Simulation summary

At the PET-MAD-S 1.6 (machine-learned potential) level, Sn3Ge5 (space group P-4m2) (-0.75% biaxial strain in the (110) plane) shows a lowest Γ-point phonon frequency excluding acoustic modes (imaginary reported as negative) of 45.53 cm-1.
Measurements on GeO2 (P42/mnm) find a volume of 9.23 Å³/atom (diffraction). At the LDA level, GeO2 (space group Pa-3) shows a volume per atom of 8.4 Å^3/atom.
According to r2SCAN, Mo2Sn3Sb (space group Fmm2, no. 42) has a volume per atom of 20.7 Å^3/atom.
At the PET-OMat-S (machine-learned potential) level, titanium(IV) phosphide (space group Pnma, no. 62) shows a volume per atom of 16.2 Å^3/atom.
According to r2SCAN, MoCuNi2 (space group Pmm2, no. 25) has an intrinsic resistivity at 300 K of 35.0 micro-ohm cm.
According to LAK, La3ScO (space group Pm-3m) has a calculated bandgap of 0.00 eV.
According to TASK, LiClF (space group I4/mmm) has a calculated minimum direct band gap of 2.441 eV.
According to r2SCAN, Pt4Ag6LiAu (space group I4/mmm) has a bulk elastic modulus of 138 GPa.
At the r2SCAN level, Ta6PdSb (space group Pm-3, no. 200) shows a density of 15.28 g/cm3, a mean nearest-neighbor separation of 2.675 angstrom, a lattice parameter a of 5.227 angstrom and an average Ta-site bond length (14 nearest neighbors) of 3.037 angstrom.
According to HSE06, Fe2Co3Ni (space group P4mm) has a mean density of states in a window of roughly ±0.2 eV centred on E_F of 0.349 states/eV per atom, a spin polarisation of the electronic states near the Fermi level of -32.53 % and a maximum local spin moment of 3.150 Bohr magnetons.
At the PET-OMat-S (machine-learned potential) level, MgSnAsP (space group I212121) (remark: without LO-TO splitting) shows a highest phonon wavenumber at q = 0 (without LO–TO splitting) of 322 cm-1.
At the PBEsol level, stannite copper cadmium tin selenide (space group I-42m, no. 121) (biaxially strained by -2.4% in the (100) plane) shows a lowest Γ-point phonon frequency excluding acoustic modes (imaginary reported as negative) of 38.66 cm-1.
According to r2SCAN, Mg4ZnGa (space group P4/mmm, no. 123) has a ΔH_f of -0.06 eV atom⁻¹.
At the PET-MAD-S 1.6+D3(BJ) (machine-learned potential) level, Al2S2Se (space group C2/m) shows a polycrystalline shear modulus in the Voigt-Reuss-Hill approximation of 22.15 GPa, a Hill-averaged Young's modulus of 55.31 GPa and an isotropic Poisson ratio (VRH) of 0.248.
At the r2SCAN level, Ba3Ca3Bi2SbH3 (space group R32, no. 155) (under 4 GPa pressure) (remark: without LO-TO splitting) shows a highest phonon wavenumber at q = 0 (without LO–TO splitting) of 993 cm-1.
At the HSE06+D3(BJ) level, ordered NbS0.75Se1.25 (space group P3m1, no. 156) shows a bulk elastic modulus of 61 GPa.